Computed values

DFT-PBEsol predicts that Bi$_2$VSr (I4/mmm) (-0.5% biaxial strain in the (001) plane) has a volume of 29 Å³ per atom.
DFT-r2SCAN predicts that CdCaSbI (Pmm2) (at 1 GPa) has a volume of 41 Å³ per atom.
DFT-r2SCAN gives ZnMg$_5$S$_6$ (C2/m) (-2% uniaxial strain along [100]) a volume of 17 Å³ per atom.
MACE-MPA-0+D3(BJ) (machine-learned potential) gives TiSiO$_4$ (F$\bar{4}$3m) (at 4 GPa) a volume of 20 Å³ per atom.
SevenNet-l3i5 (machine-learned potential) gives WSnO$_5$ (Pmn2$_1$) (at 9 GPa) a volume of 14 Å³ per atom.
PET-MAD-S 1.6 (machine-learned potential) gives Al$_2$GaInSb$_4$ (Amm2) a volume of 31 Å³ per atom.
SevenNet-0+D3(BJ) (machine-learned potential) gives In$_5$AsSb$_4$ (Imm2) a volume of 34 Å³ per atom.
Experimentally, unstrained MoB (I41/amd) has a volume of 10.23 Å³/atom (diffraction). DFT-r2SCAN predicts that tetragonal MoB (-3.6% biaxial strain in the (110) plane) has a volume of 10 Å³ per atom.
DFT-PBEsol predicts that TaAlLa$_2$O$_7$ (Cmmm) has a volume of 14 Å³ per atom.
PET-MAD-S 1.6 (machine-learned potential) gives AlGa$_2$In$_2$As$_5$ (Imm2) (+1.2% biaxial strain in the (001) plane) a volume of 25 Å³ per atom.
DFT-r2SCAN gives Fe$_3$SO$_6$ (R3) a volume of 12 Å³ per atom.
revPBE+D3(BJ) predicts that SbSeS (C2/m) has a volume of 24 Å³ per atom.
PBE+U gives KCoInF6 (Imma) a volume of 18 Å³ per atom.
PBE+D3(BJ) gives CdAg$_2$GeO$_4$ (P$\bar{3}$m1) a volume of 13 Å³ per atom.
As measured, unstrained Ru3LaSi2 (P63/m) has a volume of 16.55 Å³/atom (diffraction). r²SCAN+SOC gives Ru$_3$LaSi$_2$ (P6/mmm) (-1.5% uniaxial strain along [0001]) (remark: doubtful: it relaxed to a cell whose proportions differ from the given one's by over 8%) a volume of 17 Å³ per atom.
MACE-MPA-0 (machine-learned potential) predicts that GeSi$_3$ (Cmcm) (+4.5% uniaxial strain along [001]) has a volume of 22 Å³ per atom.
SevenNet-0 (machine-learned potential) predicts that TiBiFe2O6 (R3) (-1.5% uniaxial strain along [0001]) (remark: not the ground state) has a volume of 12 Å³ per atom.
PET-OMAD-S (machine-learned potential) predicts that Pb3PSb (P2) (Pmm2 order) (remark: doubtful) has a volume of 34 Å³ per atom.
GFN1-xTB (tight binding) predicts that Ti2C (Fd-3m) (-1.5% biaxial strain in the (001) plane) has a volume of 13 Å³ per atom.
MACE-MPA-0 (machine-learned potential) gives SnSi2O6 (C2) a volume of 15 Å³ per atom.
PBE+U predicts that TlMnCu$_2$F$_7$ (C2/c) has a volume of 15 Å³ per atom.
MACE-MPA-0 (machine-learned potential) gives Cd$_4$MgS$_5$ (R3m) a volume of 26 Å³ per atom.
DFT-r2SCAN predicts that SnGeO$_4$ (Cmmm) (-1.5% uniaxial strain along [010]) has a volume of 11 Å³ per atom.
DFT-PBE gives TiHfPb$_2$O$_6$ (P4mm) a volume of 14 Å³ per atom.
SevenNet-0 (machine-learned potential) gives Ba6GeSnO2 (P4/mmm) a volume of 33 Å³ per atom.
EAM (force field) predicts that Co$_3$Pd (Pmmm) has a volume of 12 Å³ per atom.
rSCAN gives Sn$_2$Ge$_3$C$_7$ (P3m1) a volume of 13 Å³ per atom.
DFT-PBEsol gives HgSnSe$_2$ (R$\bar{3}$m) a volume of 24 Å³ per atom.
DFT-PBE predicts that Ti$_2$ZrSi$_2$Ge (Cmmm) (-0.75% uniaxial strain along [100]) has a volume of 16 Å³ per atom.
AM05 gives L11 NiCu (R-3m) (at 1.5 GPa) a volume of 11 Å³ per atom.
r²SCAN+D3(BJ) predicts that TaMo3S8 (Pmm2) (-0.8% uniaxial strain along [001]) has a volume of 18 Å³ per atom.
Experimentally, unstrained PdTe2 (P-3m1) has a volume of 23.90 Å³/atom (113 K, diffraction). DFT-r2SCAN gives PdTe2 (P-3m1) (-2% uniaxial strain along [1-100]) a volume of 25 Å³ per atom.